r²SCAN+D3(BJ) run on C₈H₂₆Al₂N₄ (P1̄, #2), at 4.5 GPa finished: volume = 6.6 A^3/atom
DFT-r2SCAN run on InTi₂Hf₂ (Pmmm, #47), +2% biaxial strain in the (001) plane finished: volume = 20.6 A^3/atom
DFT-PBEsol run on Ir₃Fe (Pm3̄m, #221), -0.8% uniaxial strain along [001] finished: volume = 13.3 A^3/atom
rev-vdW-DF2 run on GePSe (C2/m) finished: volume = 23.5 A^3/atom
MACE-MPA-0 (machine-learned potential) run on In₂Sn₃Se₃Te₃ (C2/m, #12) finished: volume = 29.7 A^3/atom
r²SCAN+rVV10 run on Ni₁₂Pd₃Mn (P4/mmm, #123) finished: volume = 11.5 A^3/atom
DFT-PBEsol run on Al₃In₃P₄As₂ (P3m1, #156), +1% biaxial strain in the (0001) plane finished: volume = 24.0 A^3/atom
DFT-PBEsol run on TiHf₃C₂S₂ (P3̄m1, #164) finished: volume = 13.9 A^3/atom
DFT-HSE06 run on Bi₃Sn₂Au₆Sb (Amm2, #38), -0.8% uniaxial strain along [001] finished: volume = 24.4 A^3/atom
DFT-PBEsol run on MoW₅Nb (Fmm2, #42), +2% biaxial strain in the (010) plane finished: volume = 16.2 A^3/atom
DFT-r2SCAN run on rock-salt germanium monosulfide finished: volume = 19.6 A^3/atom; vs observed: GeS (Pnma): volume = 20.48 Å³/atom (diffraction)
DFT-r2SCAN run on In₈IrLa₂ (P4/mmm, #123), -2% uniaxial strain along [110] finished: volume = 25.1 A^3/atom; vs observed: unstrained In8IrLa2 (P4/mmm): volume = 24.79 Å³/atom (293 K, diffraction)
DFT-PBEsol run on Zr2Al3 (Fdd2), -3% biaxial strain in the (001) plane finished: volume = 17.6 A^3/atom
DFT-PBEsol run on Cu₂Cd₃LiMg₂ (C222, #21) finished: volume = 16.9 A^3/atom
DFT-PBEsol run on ordered Hf₁.₅Zr₀.₅C (Pm, #6) finished: volume = 16.1 A^3/atom
MACE-MPA-0 (machine-learned potential) run on PdSi₄ (Ccce, #68) (remark: doubtful: it relaxed to a cell whose proportions differ from the given one's by over 8%) finished: volume = 15.5 A^3/atom
DFT-PBEsol run on Al₄ScYN₆ (Pm, #6), +2.4% uniaxial strain along [001] finished: volume = 10.1 A^3/atom
EAM (force field) run on PtAg3Cu4 (Pmm2) finished: volume = 14.3 A^3/atom
DFT-HSE06 run on Al₃In₃P₂As₄ (P3m1, #156), -0.75% biaxial strain in the (0001) plane finished: volume = 24.4 A^3/atom
DFT-r2SCAN run on MgLa2CrO6 (R-3), -1.6% biaxial strain in the (0001) plane finished: volume = 11.5 A^3/atom
rVV10 run on carbon (R3̄m, #166) finished: volume = 9.1 A^3/atom; vs observed: C (Fd-3m): volume = 5.67 Å³/atom (293 K, diffraction)
DFT-r2SCAN run on InGa₂AgSc₄ (R3̄m, #166), at 16 GPa finished: volume = 17.4 A^3/atom
DFT-PBEsol run on ordered FeSi₀.₂₅Ge₀.₇₅ (Cm, #8), spins ferromagnetic finished: volume = 12.8 A^3/atom
DFT-PBEsol run on AgCuSi₄Sb₆ (Cm, #8) finished: volume = 27.0 A^3/atom
DFT-HSE06 run on AlIn₃NP₃ (P3m1, #156) finished: volume = 21.6 A^3/atom
rVV10 run on C6H4ClNO2 (P-1), at 3 GPa finished: volume = 9.5 A^3/atom; vs observed: C6H4ClNO2 (P-1) at ambient pressure: volume = 11.01 Å³/atom (90 K, diffraction)
vdW-DF3-opt2 run on InGeS3 (P-31m) finished: volume = 22.4 A^3/atom
WC run on zinc-blende BeS (F-43m), +0.75% biaxial strain in the (111) plane finished: volume = 14.4 A^3/atom
MACE-MPA-0 (machine-learned potential) run on Sr3Sc2O7 (I4/mmm), +1.5% biaxial strain in the (001) plane finished: volume = 15.1 A^3/atom
DFT-PBEsol run on Hg₂Pb₃S₄Se (R3m, #160) finished: volume = 23.9 A^3/atom
DFT-HSE06 run on ZrU₂ (P6/mmm, #191) finished: volume = 20.4 A^3/atom
DFT-r2SCAN run on Mg8SnSi3O16 (Pm) finished: volume = 10.7 A^3/atom